DFT results

Compound & Space group & System & Functional & Remark & Result & experiment \\
\hline
Ti$_{3}$SiC$_{2}$ (titanium silicocarbide) & P6$_{3}$/mmc & - & rVV10 & - & longitudinal elastic wave velocity 9.01 km/s; shear-wave speed 5.53 km/s; θ$_{Debye}$ 788 K & longitudinal speed of sound 9.14 km/s (polycrystal), transverse speed of sound 5.67 km/s (polycrystal, resonant ultrasound spectroscopy), Debye temperature 813 K (polycrystal, from elastic constants, resonant ultrasound spectroscopy) \\
L12 YbIn$_{3}$ & - & - & r2SCAN+D3 & - & ΔE$_{f}$ -0.51 eV/atom & - \\
monoclinic potassium hexafluoroyttrate & - & - & vdW-DF3-opt2 & without LO-TO splitting & highest-frequency Γ mode without LO–TO splitting 456 cm-1 & - \\
Mo2C & Pbcn & - & optB88-vdW & - & a-axis lattice constant 4.745 angstrom; unit-cell parameter b 6.073 angstrom; c 5.232 angstrom & a = 4.731 Å (powder XRD, on the paper's own axes) \\
monoclinic tungstic oxide & P2$_{1}$/c & - & HSE06, corrected for spin-orbit coupling & - & theoretical bandgap energy 2.60 eV & band gap 2.7 eV (n-type) \\
LaCu$_{2}$ & P6/mmm & - & PBE+D3 & - & a-axis lattice constant 4.296 angstrom; c 3.727 angstrom & a = 4.346, c = 3.807 Å (AlB2 type, X-ray powder diffraction) \\
Li3N & P6/mmm & - & revPBE+D3 & - & a-axis lattice constant 3.517 angstrom; c 3.729 angstrom & a = 3.648, c = 3.875 Å (293 K, powder X-ray diffraction) \\
Eu (europium) & Im$\bar{3}$m & - & r²SCAN & - & G$_{iso}$ 9.77 GPa; Young's modulus of a randomly oriented polycrystal 24.1 GPa; effective isotropic Poisson ratio 0.236 & Eu (bcc, Im-3m): shear modulus 7.9 GPa (300 K), Young's modulus 18.2 GPa (298 K), Poisson's ratio 0.152 \\
LiF (lithium fluoride) & - & - & HSE & - & ΔE$_{f}$ -3.06 eV/atom & formation enthalpy -146.3 kcal/mol, or -3.172 eV/atom (rock-salt) \\
cubic dysprosium(III) oxide & - & - & optB88-vdW & 4f levels left out & theoretical direct band gap 3.96 eV & band gap 4.9 eV (optical edge) \\
rock salt lanthanum monotelluride & - & - & HSE06, corrected for spin-orbit coupling & - & ΔE$_{f}$ -1.80 eV/atom & formation enthalpy -279.2 kJ/mol (298 K, Knudsen effusion mass spectrometry) \\
α-strontium metatantalate & - & geometry: r2SCAN & DD-RSH-CAM with spin-orbit coupling & - & theoretical direct band gap 6.06 eV & band gap 4.4 eV (orthorhombic) \\
magnesiochromite (magnesium chromite) & - & - & PBE+U & - & theoretical bandgap energy 2.97 eV & MgCr2O4 (Fd-3m): band gap 3.1 eV (nanostructure) \\
BiSeI (bismuth selenoiodide) & Pnma & - & GGA-PBE & it relaxed far from the starting structure & ΔE$_{f}$ -0.43 eV/atom & formation enthalpy -102.7 kJ/mol (powder, 298 K, EMF of concentration cells) \\
Sm$_{2}$O$_{3}$ (samarium(III) oxide) & C2/m & - & r²SCAN & - & cell volume per atom 15.0 Å3/atom & volume 14.97 Å³/atom (diffraction) \\
ZnTa$_{2}$O$_{6}$ (zinc tantalate) & P4$_{2}$/mnm & - & r2SCAN+rVV10 & - & cohesive energy E$_{coh}$ 6.77 eV/atom & - \\